[r²SCAN] tetragonal intermetallic YZr2Ag (No. 99): Y 4d PDOS per atom integrated over occupied states = 2.2, Y 4d-band center vs. E_F (occupied states) = -1.27 eV, Zr 4d PDOS per atom integrated over occupied states = 3.1, Zr 4d-band center vs. E_F (occupied states) = -1.37 eV, Ag 4d PDOS per atom integrated over occupied states = 9.7, Ag 4d-band center vs. E_F (occupied states) = -5.33 eV
[r²SCAN] cubic La21Mo8C12Bi7 (No. 225): formation enthalpy = -0.61 eV per atom
[r²SCAN+U] monoclinic K2Cu5(OH)4Cl8·2H2O (No. 7): V/N = 15.4 Å^3/atom [observed: K2Cu5H8Cl8O6 (P21/c): volume = 15.51 Å³/atom (diffraction)]
[r²SCAN] orthorhombic scandium aluminum nitride ScAlN2 (No. 26): electron m* (∥ c) = 1.3 m₀, effective electron mass in the b direction = 2.0 m₀, a-axis electron effective mass = 3.0 m₀